DFT results

With PBE0@PBE, we obtain for PtK2SeS (#47) ((001) plane strained biaxially by -0.8%) a calculated band gap of 2.78 eV.

With DFT (PBE), we obtain for ordered Zr0.75Ti0.25O2 (#38) (uniaxial strain ε = -0.5% along [100]) a calculated band gap of 2.73 eV.

With PBE+D3, we obtain for B2 CdAg a calculated band gap of 0.00 eV. Experimentally, it has a band gap of 0 eV (metallic, no gap).

With r2SCAN meta-GGA, we obtain for HfTiO4 (Pc) (on the lattice of HfZrO4) a calculated band gap of 3.18 eV. Measurements on HfTiO4 (orthorhombic, Pbcn) find an optical gap of 3.42 eV (film, annealed, indirect allowed transition, XPS Hf:Ti 0.38:0.62, optical absorption).

Calculations on rock-salt LiCl (Fm-3m) (+2% uniaxial strain along [111]) with HSE06 hybrid DFT yield a calculated band gap of 7.51 eV. In the lab, unstrained LiCl (NaCl structure, Fm-3m) shows a band gap of 9.4 eV.

With PBEsol+U, we obtain for tetragonal PbTiO3 (P4mm) a calculated band gap of 2.05 eV.

With GFN1-xTB (tight binding), we obtain for willemite-II silicon nitride (#220) ((001) plane strained biaxially by +3%) a calculated band gap of 4.22 eV. Measurements on unstrained Si3N4 (amorphous) find a band gap of 5.0 eV (stoichiometric).

Calculations on NiPdPtFe (#47) with rSCAN yield a calculated band gap of 0.00 eV.

With r²SCAN0, we obtain for 1T-HfSe2 (P-3m1) (-0.75% biaxial strain in the (0001) plane) a calculated band gap of 1.75 eV. Measurements on unstrained HfSe2 (P-3m1) find a band gap of 1.1 eV.

Calculations on NbTiBa2O6 (#123) with vdW-DF-cx yield a calculated band gap of 0.00 eV.

With LDA (VWN), we obtain for ordered Ta0.8Nb0.2C (#166) (-3% [0001] uniaxial strain, lateral dimensions fixed) a calculated band gap of 0.00 eV.

Calculations on K2SnCl6 (P21/c) with HSE06@PBE yield a calculated band gap of 4.25 eV.